Computed values

crystal, symmetry, system, functional, result, expt.
TiSiO4, Cmmm, on the lattice of HfSiO4, MACE-MPA-0 (machine-learned potential), "Hill shear modulus 109.5 GPa; Young's modulus E in the Hill approximation 262.8 GPa; Poisson's ratio from the Hill-averaged bulk and shear moduli 0.201; speed of sound (longitudinal, polycrystalline) 8.768 km/s; polycrystalline shear wave velocity 5.366 km/s; elastic Debye temperature θD 813.6 K", -
Al3PAs2, I-4m2, -, GFN1-xTB (tight binding), Hill shear modulus 31.24 GPa; Young's modulus E in the Hill approximation 81.30 GPa; c11 118.0 GPa; c12 32.10 GPa; c13 54.63 GPa; c33 95.24 GPa, -
matlockite-type SrFCl, P4/nmm, -, PET-OMat-S (machine-learned potential), Hill shear modulus 23.07 GPa; Young's modulus E in the Hill approximation 59.52 GPa; c11 83.28 GPa; c12 26.78 GPa; c13 35.13 GPa; c33 65.04 GPa, "C11 = 93.8 GPa (ultrasonic and Brillouin scattering), C12 = 29.6 GPa (ultrasonic and Brillouin scattering), C33 = 76.8 GPa (ultrasonic and Brillouin scattering)"
rhombohedral BiNaSeTe, R3m, -, PET-MAD-S 1.6 (machine-learned potential), Hill shear modulus 18.56 GPa; Young's modulus E in the Hill approximation 46.72 GPa; c11 64.65 GPa; c12 20.09 GPa; c13 19.97 GPa; c33 45.11 GPa, -
tetragonal Cu2AgMoTi, I4mm, -, MACE-MPA-0 (machine-learned potential), Hill shear modulus 38.56 GPa; Young's modulus E in the Hill approximation 105.5 GPa; c11 195.2 GPa; c12 112.9 GPa; c13 110.9 GPa; c33 151.2 GPa, -
rhombohedral AlGa2ScO6, R3, at the lattice parameters of ScIn2AlO6, PBE, Hill shear modulus 49.04 GPa; Young's modulus E in the Hill approximation 128.8 GPa; c11 217.7 GPa; c12 99.99 GPa; c13 58.77 GPa, -
orthorhombic Sn5Si9, Imm2, -, MACE-MPA-0 (machine-learned potential), Hill shear modulus 20.57 GPa; Young's modulus E in the Hill approximation 56.23 GPa, -
rhombohedral ordered Mg0.5Zn0.5HfO3, R3, -, MACE-MPA-0 (machine-learned potential), Hill shear modulus 53.80 GPa; Young's modulus E in the Hill approximation 144.0 GPa; c11 272.5 GPa; c12 132.5 GPa; c13 84.17 GPa; c33 214.7 GPa, -